formula & space group & system & expt. & theory & computed smallest direct gap [eV] \\
\hline
MgCdSSe & Pmm2 & (001) in-plane biaxial strain of -3% & - & GW (G0W0 from PBE) & 2.749 \\
I-AuBr & - & - & - & GW (G0W0 from PBE) & 2.443 \\
NaNbO3 & R3m & +3.6% biaxial strain in the (11-20) plane & unstrained NaNbO3 (Pbcm): smallest direct gap 4.45 eV (295 K, spectroscopic ellipsometry) & GW (G0W0 from PBE) & 4.895 \\
YIn2AlO6 & R3 & - & - & DFT (PBE) & 2.777 \\
MgZn4S5 & R3m & -3.6% uniaxial strain along [11-20] & - & PBE0 & 4.032 \\
LiInHf2O6 & Pmm2 & - & - & PBE0@PBE & 4.600 \\
Sn$_{5}$CdO$_{6}$ (tin cadmium oxide) & Cm & - & - & HSE06 hybrid DFT & 1.436 \\
InGaAlN$_{3}$ (indium gallium aluminum nitride) & P3m1 & - & - & r2SCAN meta-GGA & 1.216 \\
Ge6SiO8 & P63mc & - & - & HSE06 hybrid DFT & 3.645 \\
α-quartz SiO$_{2}$ & - & - & SiO2 (P42/mnm): optical gap 8.75 eV (single crystal, 290 K, optical absorption threshold) & GW (G0W0 from PBE) & 9.066 \\
α-Bi$_{2}$SeO$_{5}$ & Aem2 & (100) in-plane biaxial strain of -3% & - & HSE06 hybrid DFT & 3.990 \\
monoclinic HfO$_{2}$ & P2$_{1}$/c & uniaxial strain ε = -1% along [001] & unstrained HfO2 (monoclinic, P21/c): smallest direct gap 5.61 eV (powder, 300 K, diffuse reflectance) & optB88-vdW & 4.168 \\